At the HSE level, Ga2SnS4 [Cccm] shows a calculated band gap of 2.51 eV.

At the HSE level, C19H11BrN2O3 [P-1, triclinic] shows a calculated band gap of 3.06 eV.

At the HSE level, WMoSe4 [Cmm2, orthorhombic] shows a calculated band gap of 1.50 eV. In experiments on Mo0.5W0.5Se2 (monolayer, P63/mmc), the optical gap is 1.63 eV (monolayer, 12 K, photoluminescence).

According to r²SCAN, Ca4MnN4 [P-1] has a calculated band gap of 0.34 eV.

According to HSE, Ti5S4 [I4/m, tetragonal] has a calculated band gap of 0.00 eV.

According to HSE, PbGe2I6 [R-3m, rhombohedral] has a calculated band gap of 2.54 eV.

At the r²SCAN level, CaPd4Ga2 [P42/mnm, tetragonal] shows a calculated band gap of 0.00 eV.

At the HSE level, CdIn2UCl8 [P2/m] shows a calculated band gap of 2.26 eV.

According to r²SCAN, HfZrFeGe2 [C2/m, monoclinic] has a calculated band gap of 0.00 eV.

At the HSE level, Cs2RbCr2Cl7 [I4/mmm, tetragonal] shows a calculated band gap of 0.50 eV.

According to HSE, Nb3O7Cl [Pnma] has a calculated band gap of 3.35 eV.

At the r²SCAN level, Au2ZnAl [P4mm, tetragonal] shows a calculated band gap of 0.00 eV.

At the r²SCAN level, RuZn15 [P-6m2, hexagonal] shows a calculated band gap of 0.00 eV.

At the HSE level, Tl4TeSe4 [C2/m, monoclinic] shows a calculated band gap of 0.19 eV.

According to HSE, Na2ErWO4(PO4) [Ibca, orthorhombic] (remark: 4f levels left out) has a calculated band gap of 6.48 eV.

At the r²SCAN level, La3Pd2Cu [P21/m] shows a calculated band gap of 0.00 eV.